Task: estimate the DFT-HSE06 result for cubic ScCo<sub>2</sub>Al (Pm-3m, No. 221).
Answer: density of states within about 0.4 eV of the Fermi level 0.296 states/eV per atom

Q: What does HISS give for a monoclinic Cd<sub>4</sub>HgS<sub>4</sub>Se(010) slab (Cm, No. 8) (6.2 Å film)?
A: The theoretical smallest direct gap is 2.783 eV.

Q: What does rVV10 give for trigonal La<sub>2</sub>GeI<sub>2</sub> (P-3m1, No. 164) (remark: doubtful)?
A: The hole mass (harmonic mean over directions) is 0.463 m_e.

Task: estimate the r2SCAN+rVV10 result for hexagonal MnCrIr<sub>6</sub> (P-6m2, No. 187).
Answer: net moment 0.38 μB per atom

Task: estimate the DFT-PBEsol result for chalcopyrite ZnGeP2 (I-42d).
Answer: volume 19.7 Å³ per atom
As measured, it has a volume of 20.05 Å³/atom (diffraction).

Task: estimate the HISS result for the (010) surface of Mg2Cd2STe3 (Cm) (4.4 Å film).
Answer: electron affinity 3.01 eV

Q: What does SCAN give for rhombohedral Sc<sub>2</sub>TiVO<sub>6</sub> (R3, No. 146) (remark: not the ground state)?
A: The largest spin moment on one atom is 2.370 μB.

Task: estimate the DFT-r2SCAN result for a (0001) slab of TaAlSi (about 11 Å thick, with Ge for the outermost Al).
Answer: work function 4.12 eV

Q: What does DFT-PBEsol give for a tetragonal MnFe<sub>2</sub>Ni<sub>3</sub>(100) slab (P4/nmm, No. 129) (5.2 Å film)?
A: The density of states within about 0.2 eV of the Fermi level is 1.266 states/eV per atom, the spin polarisation near the Fermi level is -34.21 % and the largest spin moment on one atom is 3.802 μB.

Q: What does DFT-HSE06 give for a neutral O vacancy (next to 1 Bi and 1 Ta) in K4Ta3BiO12 (Im-3m) (40-atom cell)?
A: The theoretical widest gap near the Fermi level is 1.692 eV and the theoretical gap between filled and empty levels is 1.692 eV.

Q: What does DFT-PBEsol give for orthorhombic Bi<sub>2</sub>InSbTe<sub>6</sub> (Imm2, No. 44)?
A: The lowest optical phonon at the zone centre (negative if imaginary) is 22.84 cm⁻¹.

Q: What does DFT-HSE06 give for HfSeTe (F-43m) (remark: doubtful: it includes the strain energy of another functional's geometry)?
A: The energy of formation is -1.24 eV per atom.

Task: estimate the BEEF-vdW result for a (100) slab of Pt<sub>2</sub>Pd<sub>2</sub>Sn (about 9 Å thick ({100} on the underlying tetragonal axes), with Ni for the outermost Pd).
Answer: net moment 0.10 μB per atom

Task: estimate the DFT-HSE06 result for Hf3Ti3GeSi2 (P-62m).
Answer: theoretical band gap 0.00 eV

Q: What does GW (G₀W₀@r2SCAN) give for Cd4Te3Se (Cm)?
A: The theoretical band gap is 1.41 eV.

Task: estimate the r2SCAN+SOC result for a hexagonal BaPdP(11-20) slab (P-6m2, No. 187) (4.2 Å film) (remark: doubtful: it includes the strain energy of another functional's geometry).
Answer: surface energy 0.84 J/m²